Computed values

## GaAlO3 [R3m, rhombohedral]
r2SCAN+D3(BJ) results
atomic volume: 10 Å³ per atom

## CrGe [P213], +1.5% biaxial strain in the (001) plane
HSE06 results
computed bandgap energy: 0.0 eV

## IrCo2Al3 [P4/mmm, tetragonal]
LDA results
net magnetization: 0.0 μB per atom

## PtAu [R-3m, rhombohedral]
SG4 results
N(E) within ~0.2 eV of EF: 0.612 states/eV per atom
mean magnitude of the group velocity on the Fermi surface: 6.271 10⁵ m/s

## La2MnFeO6 [R-3, rhombohedral]
HSE06 results
computed bandgap energy: 1.4 eV

## HfZrC [P3m1, trigonal]
HSE06 results
N(E) within ~0.2 eV of EF: 0.452 states/eV per atom
mean magnitude of the group velocity on the Fermi surface: 4.252 10⁵ m/s

## KBa2O6I [Fm-3m, cubic]
EV93 results
computed bandgap energy: 3.8 eV

## NiCN2 [R-3m, rhombohedral]
revPBE0 results
atomic volume: 10 Å³ per atom
expt.: NiCN2 (P63/mmc): volume 9.98 Å³/atom (293 K, diffraction)